{"formula": "rock-salt HfC", "experiment": "density = 12.7 g/cm³ (ceramic, 298 K), a = 4.635 Å", "xc": "GGA-PBEsol", "ρ_calc [g cm⁻³]": 12.92, "average distance from each atom to its closest neighbor [Å]": 2.305, "lattice parameter a [Å]": 4.609, "mean Hf-site bond distance (CN = 6) [Å]": 2.305}
{"formula": "monoclinic ordered ReS1.25Se0.75", "sg": "Cm, monoclinic", "xc": "PBE+D3(BJ)", "ρ_calc [g cm⁻³]": 8.712, "average distance from each atom to its closest neighbor [Å]": 2.419, "lattice parameter a [Å]": 25.36, "unit-cell parameter b [Å]": 3.056, "cell length c [Å]": 5.755, "β (conventional cell) [deg]": 102.6}
{"formula": "tetragonal ordered PbZr0.5Ti0.5O3", "sg": "P4/mmm, tetragonal", "xc": "GGA-PBE", "ρ_calc [g cm⁻³]": 7.903, "average distance from each atom to its closest neighbor [Å]": 2.163, "lattice parameter a [Å]": 4.101, "cell length c [Å]": 8.114, "mean Zr-site bond distance (CN = 6) [Å]": 2.078}
{"formula": "Pt4IrAl3", "sg": "P3m1", "xc": "GGA-PBEsol", "ρ_calc [g cm⁻³]": 15.03, "average distance from each atom to its closest neighbor [Å]": 2.547, "lattice parameter a [Å]": 2.853, "cell length c [Å]": 16.52, "mean Ir-site bond distance (CN = 12) [Å]": 2.773}
{"formula": "tetragonal TiWPtAl", "sg": "P4mm, tetragonal", "xc": "GGA-PBEsol", "ρ_calc [g cm⁻³]": 12.52, "average distance from each atom to its closest neighbor [Å]": 2.676, "lattice parameter a [Å]": 3.169, "cell length c [Å]": 5.996, "mean W-site bond distance (CN = 14) [Å]": 2.870}
{"formula": "C14 TiCr2", "sg": "P6_3/mmc, hexagonal", "experiment": "a = 4.932, c = 7.961 Å (γ2, hexagonal high-temperature form, X-ray diffraction)", "xc": "GGA-PBEsol", "ρ_calc [g cm⁻³]": 6.471, "average distance from each atom to its closest neighbor [Å]": 2.503, "lattice parameter a [Å]": 4.826, "cell length c [Å]": 7.729, "mean Cr-site bond distance (CN = 6) [Å]": 2.405}
{"formula": "Zr2SC MAX phase", "experiment": "density = 6.2 g/cm³, a = 3.411, c = 12.147 Å (211 MAX phase, hexagonal, ceramic, XRD Rietveld refinement)", "xc": "GGA-PBEsol", "ρ_calc [g cm⁻³]": 6.280, "average distance from each atom to its closest neighbor [Å]": 2.392, "lattice parameter a [Å]": 3.382, "cell length c [Å]": 12.09, "mean Zr-site bond distance (CN = 3) [Å]": 2.305}
{"formula": "scheelite-type YVO4", "experiment": "a = 5.032, c = 11.233 Å (powder, synchrotron X-ray diffraction); YVO4 (I41/amd): density = 4.22 g/cm³ (298 K)", "xc": "GGA-PBEsol", "ρ_calc [g cm⁻³]": 4.850, "average distance from each atom to its closest neighbor [Å]": 1.828, "lattice parameter a [Å]": 5.009, "cell length c [Å]": 11.13, "mean Y-site bond distance (CN = 8) [Å]": 2.350}